Compound & Symmetry & Case & experiment & Theory & Remark & Formation energy [eV per atom] \\
\hline
Hf$_{3}$TaC$_{4}$ & P4/mmm, #123 & - & - & r2SCAN+SOC & doubtful: it includes the strain energy of another functional's geometry & -1.06 \\
Si$_{3}$C$_{2}$Ge & P6$_{3}$mc, #186 & - & - & r2SCAN+D3(BJ) & doubtful: it includes the strain energy of another functional's geometry & 0.19 \\
Zr$_{4}$CdSnC$_{2}$ & P$\bar{6}$m2, #187 & - & - & DFT-PBE & - & -0.75 \\
Ge$_{2}$SbAlTe$_{5}$ & P3m1, #156 & ordering with P3m1 symmetry, 30% of pairs unlike & - & PET-MAD-S 1.6 (machine-learned potential) & doubtful: it includes the strain energy of another functional's geometry & -0.17 \\
Hf$_{2}$Zr$_{2}$N$_{3}$ & R3m, #160 & - & - & PET-OMAD-S (machine-learned potential) & - & -1.70 \\
RuPdPt$_{2}$Ge$_{4}$ & Pm, #6 & - & - & DFT-PBE & doubtful: it includes the strain energy of another functional's geometry & -0.42 \\
WMo$_{2}$Se$_{6}$ & P3m1, #156 & - & - & DFT-PBE & doubtful: it includes the strain energy of another functional's geometry & -0.61 \\
ferroelectric orthorhombic ZrO$_{2}$ & - & - & ZrO2 (monoclinic, P21/c): formation enthalpy = -1100.6 kJ/mol (298 K) & DFT-PBEsol & doubtful: it includes the strain energy of another functional's geometry & -3.53 \\
Eu2TeSe & R-3m & - & - & DFT-PBE & - & -1.86 \\
HfZr$_{3}$C$_{4}$ & Pm$\bar{3}$m, #221 & - & - & DFT-r2SCAN & - & -1.10 \\
In4P2AsSb & P-4m2 & - & - & DFT-PBE & - & -0.19 \\
Hg$_{2}$STe & Pmmn, #59 & - & - & MACE-MPA-0 (machine-learned potential) & - & 0.00 \\
HfZr$_{3}$S$_{8}$ & Cmmm, #65 & - & - & DFT-r2SCAN & - & -1.50 \\
La$_{3}$Ti$_{3}$Al$_{2}$C$_{2}$ & P4mm, #99 & - & - & AM05 & doubtful: it includes the strain energy of another functional's geometry & -0.16 \\
InGaSc2N4 & P-42m & - & - & PET-OMAD-S+D3(BJ) (machine-learned potential) & - & -1.04 \\
rhombohedral KNbO$_{3}$ & - & - & KNbO3 (orthorhombic perovskite, Amm2): formation enthalpy = -1336 kJ/mol (powder, 298 K, oxide melt solution calorimetry with thermochemical cycle) & DFT-r2SCAN & - & -2.83 \\